First-principles data

compound, space group, theory, result, experimental value
Ag2Sn3Se8, No. 12, PET-MAD-S 1.6 (machine-learned potential), shear modulus (Hill average) 15.07 GPa; Young's modulus (Hill average) 40.32 GPa; Poisson's ratio (Hill average) 0.338; longitudinal speed of sound in a polycrystal 3.248 km/s; transverse speed of sound in a polycrystal 1.608 km/s; elastic Debye temperature 180.5 K, -
Ru3Rh5, No. 25, MACE-MPA-0 (machine-learned potential), shear modulus (Hill average) 151.9 GPa; Young's modulus (Hill average) 390.0 GPa; Poisson's ratio (Hill average) 0.284; longitudinal speed of sound in a polycrystal 6.428 km/s; transverse speed of sound in a polycrystal 3.532 km/s; elastic Debye temperature 487.1 K, -
MnB4, Pnnm, SevenNet-0 (machine-learned potential), shear modulus (Hill average) 111.4 GPa; Young's modulus (Hill average) 282.6 GPa; Poisson's ratio (Hill average) 0.269; longitudinal speed of sound in a polycrystal 8.816 km/s; transverse speed of sound in a polycrystal 4.956 km/s; elastic Debye temperature 850.6 K, "MnB4 (monoclinic, P21/c): Debye temperature 1095 K (calorimetric, thermal-relaxation calorimetry)"
Cs2BaCd2Se4, No. 12, PBEsol, shear modulus (Hill average) 11.92 GPa; Young's modulus (Hill average) 29.91 GPa; Poisson's ratio (Hill average) 0.254; longitudinal speed of sound in a polycrystal 2.661 km/s; transverse speed of sound in a polycrystal 1.528 km/s, -
SrBe2P2, No. 139, PBEsol, shear modulus (Hill average) 42.32 GPa; Young's modulus (Hill average) 106.9 GPa; elastic constant C11 183.9 GPa; elastic constant C12 12.95 GPa; elastic constant C13 38.73 GPa, -
Sc4RhInGa2, No. 166, MACE-MPA-0 (machine-learned potential), shear modulus (Hill average) 32.39 GPa; Young's modulus (Hill average) 84.86 GPa; elastic constant C11 125.9 GPa; elastic constant C12 55.98 GPa; elastic constant C13 42.37 GPa; elastic constant C33 137.1 GPa, -
GaGeSe, R-3m, rVV10, shear modulus (Hill average) 20.51 GPa; Young's modulus (Hill average) 51.85 GPa; elastic constant C11 92.19 GPa; elastic constant C12 26.12 GPa; elastic constant C13 15.16 GPa; elastic constant C33 50.36 GPa, -
ordered In3Te2Se1.5S0.5, No. 1, PET-OMat-S (machine-learned potential), shear modulus (Hill average) 17.80 GPa; Young's modulus (Hill average) 44.85 GPa; highest zone-centre vibration of the computed cell 200.7 cm⁻¹; Poisson's ratio (Hill average) 0.260; longitudinal speed of sound in a polycrystal 3.017 km/s; transverse speed of sound in a polycrystal 1.719 km/s, -
Sc3TeSe, P21/m, SevenNet-0 (machine-learned potential), shear modulus (Hill average) 15.88 GPa; Young's modulus (Hill average) 44.32 GPa; Poisson's ratio (Hill average) 0.395; longitudinal speed of sound in a polycrystal 4.259 km/s; transverse speed of sound in a polycrystal 1.772 km/s; elastic Debye temperature 211.7 K, -
MgZr3Sc3Sn, No. 6, PET-OMat-S (machine-learned potential), shear modulus (Hill average) 40.06 GPa; Young's modulus (Hill average) 101.5 GPa; highest zone-centre vibration of the computed cell 251.0 cm⁻¹; energy of mixing from MgZr6Sn and MgSc6Sn in the P-6m2 structure 16.55 meV/atom; Poisson's ratio (Hill average) 0.267; longitudinal speed of sound in a polycrystal 5.002 km/s, -
RuRh4Pt4, No. 139, PET-OMat-S (machine-learned potential), shear modulus (Hill average) 109.8 GPa; Young's modulus (Hill average) 286.6 GPa; elastic constant C11 397.7 GPa; elastic constant C12 149.6 GPa; elastic constant C13 185.6 GPa; elastic constant C33 371.5 GPa, -
Ta4VSi, No. 38, PET-OMat-S (machine-learned potential), shear modulus (Hill average) 43.57 GPa; Young's modulus (Hill average) 121.2 GPa; highest zone-centre vibration of the computed cell 288.9 cm⁻¹; energy of mixing from V5Si and Ta5Si in the Cmmm structure 22.7 meV/atom; Poisson's ratio (Hill average) 0.391; longitudinal speed of sound in a polycrystal 4.265 km/s, -
rocksalt SnSe, No. 225, r2SCAN, shear modulus (Hill average) 31.94 GPa; Young's modulus (Hill average) 79.75 GPa; elastic constant C11 135.1 GPa; elastic constant C12 11.67 GPa; elastic constant C44 19.88 GPa; Poisson's ratio (Hill average) 0.248, "SnSe (α, Pnma): shear modulus 16 GPa, Young's modulus 39 GPa, Poisson's ratio 0.22"
ordered Al0.75Ga0.25As, No. 215, r2SCAN, shear modulus (Hill average) 45.54 GPa; Young's modulus (Hill average) 113.8 GPa; elastic constant C11 117.0 GPa; elastic constant C12 54.92 GPa; elastic constant C44 58.88 GPa; Poisson's ratio (Hill average) 0.249, -
BaSrCa2Au4In4, C2/m, MACE-MPA-0 (machine-learned potential), shear modulus (Hill average) 18.18 GPa; Young's modulus (Hill average) 47.15 GPa; highest zone-centre vibration of the computed cell 169.6 cm⁻¹; energy of mixing from SrCaAu2In2 and BaCaAu2In2 in the P-3m1 structure 3.439 meV/atom; Poisson's ratio (Hill average) 0.297; longitudinal speed of sound in a polycrystal 2.830 km/s, -
GaO, No. 71, r2SCAN, shear modulus (Hill average) 52.37 GPa; Young's modulus (Hill average) 135.5 GPa; Poisson's ratio (Hill average) 0.294; longitudinal speed of sound in a polycrystal 5.827 km/s; transverse speed of sound in a polycrystal 3.147 km/s; elastic Debye temperature 439.6 K, -
ordered Ba3Mo0.5W0.5O6, No. 148, PBEsol, shear modulus (Hill average) 22.80 GPa; Young's modulus (Hill average) 62.99 GPa; elastic constant C11 129.8 GPa; elastic constant C12 67.26 GPa; elastic constant C13 72.44 GPa; elastic constant C33 115.4 GPa, -
Co3NiCu10, No. 5, MACE-MPA-0 (machine-learned potential), shear modulus (Hill average) 59.95 GPa; Young's modulus (Hill average) 158.2 GPa; highest zone-centre vibration of the computed cell 247.1 cm⁻¹; energy of mixing from Co2Cu5 and Ni2Cu5 in the Immm structure 5.453 meV/atom; Poisson's ratio (Hill average) 0.320; longitudinal speed of sound in a polycrystal 5.053 km/s, -
In2Al3O8, No. 12, MACE-MPA-0 (machine-learned potential), shear modulus (Hill average) 54.49 GPa; Young's modulus (Hill average) 147.0 GPa; highest zone-centre vibration of the computed cell 652.4 cm⁻¹; Poisson's ratio (Hill average) 0.348; longitudinal speed of sound in a polycrystal 6.750 km/s; transverse speed of sound in a polycrystal 3.256 km/s, -
MgHf5N6, No. 12, PET-OMAD-S (machine-learned potential), shear modulus (Hill average) 166.5 GPa; Young's modulus (Hill average) 402.7 GPa; Poisson's ratio (Hill average) 0.209; longitudinal speed of sound in a polycrystal 6.057 km/s; transverse speed of sound in a polycrystal 3.673 km/s; elastic Debye temperature 539.8 K, -
CdSb2, No. 164, PET-MAD-S 1.6 (machine-learned potential), shear modulus (Hill average) 19.36 GPa; Young's modulus (Hill average) 50.43 GPa; elastic constant C11 75.03 GPa; elastic constant C12 24.60 GPa; elastic constant C13 32.71 GPa; elastic constant C33 54.08 GPa, -
SrSnS2, Pmn21, SevenNet-l3i5 (machine-learned potential), shear modulus (Hill average) 20.48 GPa; Young's modulus (Hill average) 52.88 GPa; Poisson's ratio (Hill average) 0.291; longitudinal speed of sound in a polycrystal 4.095 km/s; transverse speed of sound in a polycrystal 2.224 km/s; elastic Debye temperature 245.9 K, -
CaNb2O6, No. 12, PET-MAD-S 1.6+D3(BJ) (machine-learned potential), shear modulus (Hill average) 48.53 GPa; Young's modulus (Hill average) 125.3 GPa; highest zone-centre vibration of the computed cell 848.7 cm⁻¹; Poisson's ratio (Hill average) 0.291; longitudinal speed of sound in a polycrystal 6.130 km/s; transverse speed of sound in a polycrystal 3.330 km/s, -
ordered Zn0.5Cd0.5GePAs, No. 5, r2SCAN, shear modulus (Hill average) 41.36 GPa; Young's modulus (Hill average) 104.3 GPa; highest zone-centre vibration of the computed cell 364.1 cm⁻¹; Poisson's ratio (Hill average) 0.261; longitudinal speed of sound in a polycrystal 5.082 km/s; transverse speed of sound in a polycrystal 2.892 km/s, -
SrCa2ZnO4, Cmcm, MACE-MPA-0 (machine-learned potential), shear modulus (Hill average) 51.63 GPa; Young's modulus (Hill average) 131.0 GPa; Poisson's ratio (Hill average) 0.269, -
Sc3HfO, No. 8, MACE-MPA-0 (machine-learned potential), shear modulus (Hill average) 50.24 GPa; Young's modulus (Hill average) 128.4 GPa; highest zone-centre vibration of the computed cell 437.5 cm⁻¹; Poisson's ratio (Hill average) 0.278; longitudinal speed of sound in a polycrystal 5.311 km/s; transverse speed of sound in a polycrystal 2.946 km/s, -
CaYIr, No. 216, PBEsol, shear modulus (Hill average) 20.86 GPa; Young's modulus (Hill average) 56.99 GPa; elastic constant C11 142.7 GPa; elastic constant C12 34.72 GPa; elastic constant C44 9.63 GPa; Poisson's ratio (Hill average) 0.366, -
ordered Ba0.5Sr0.5TlI3, No. 146, SevenNet-l3i5 (machine-learned potential), shear modulus (Hill average) 2.29 GPa; Young's modulus (Hill average) 6.49 GPa; elastic constant C11 17.33 GPa; elastic constant C12 13.15 GPa; elastic constant C13 11.60 GPa; elastic constant C33 12.66 GPa, -
CaCu2As2, No. 129, SevenNet-0 (machine-learned potential), shear modulus (Hill average) 12.81 GPa; Young's modulus (Hill average) 36.55 GPa; elastic constant C11 104.5 GPa; elastic constant C12 65.48 GPa; elastic constant C13 72.38 GPa; elastic constant C33 116.4 GPa, -
TiVRuSi2, No. 26, PET-OMat-S (machine-learned potential), shear modulus (Hill average) 103.8 GPa; Young's modulus (Hill average) 259.9 GPa; highest zone-centre vibration of the computed cell 456.4 cm⁻¹; Poisson's ratio (Hill average) 0.252; longitudinal speed of sound in a polycrystal 7.216 km/s; transverse speed of sound in a polycrystal 4.155 km/s, -
Sr2Pd3ZnAlGa3, Cm, PET-OMat-S (machine-learned potential), shear modulus (Hill average) 16.53 GPa; Young's modulus (Hill average) 45.95 GPa; highest zone-centre vibration of the computed cell 259.4 cm⁻¹; energy of mixing from Sr2Pd3ZnGa4 and Sr2Pd3ZnAl4 in the P-4m2 structure -1.098 meV/atom; Poisson's ratio (Hill average) 0.390; longitudinal speed of sound in a polycrystal 3.792 km/s, -
YAuO, P4/nmm, PBEsol, shear modulus (Hill average) 32.79 GPa; Young's modulus (Hill average) 88.56 GPa; elastic constant C11 157.0 GPa; elastic constant C12 84.34 GPa; elastic constant C13 69.00 GPa; elastic constant C33 134.6 GPa, -